DFT results

| Compound | Symmetry | Functional | V/N [Å^3/atom] | expt. |
|---|---|---|---|---|
| orthorhombic ZnHfTiO₅ | #51 | r2SCAN | 12.4 | - |
| LiMnScWO6 | R3 | HSE06 | 11.1 | - |
| monoclinic Ca₂Ag₃SbO₆ | #12 | HSE06 | 15.6 | - |
| SrCuPdAlS4 | I-4 | HSE06 | 19.9 | - |
| rhombohedral NaCa₃SbO₆ | #167 | r2SCAN | 13.0 | - |
| hexagonal K₅LiCa₃Ge₆As₁₂ | #189 | r2SCAN | 27.5 | - |
| monoclinic LuTiO₃ | #9 | r2SCAN | 12.1 | - |
| tetragonal Fe₃Al₂Si₃ | #118 | r2SCAN | 12.2 | Fe3Al2Si3 (P-1): volume = 12.54 Å³/atom (293 K, diffraction) |
| tetragonal Hf₂Ti₆N₈Te | #115 | r2SCAN | 11.5 | - |
| monoclinic MnIn₂₃As₈Se₂₃Br | #8 | r²SCAN+rVV10 | 29.1 | - |
| hexagonal YAl₃ | #194 | r2SCAN | 19.4 | - |
| orthorhombic Nb₂N₃ | #62 | r2SCAN | 10.0 | - |
| triclinic Pb₁₅Zr₁₆O₄₅(TeO₃) | #1 | r2SCAN | 14.6 | - |
| trigonal V₂Tc | #164 | r2SCAN | 13.4 | - |
| cubic Hf₃Ni₃Sb₄ | #220 | r2SCAN | 18.5 | - |
| tetragonal ThSn₂O₄ | #139 | r²SCAN+rVV10 | 16.2 | - |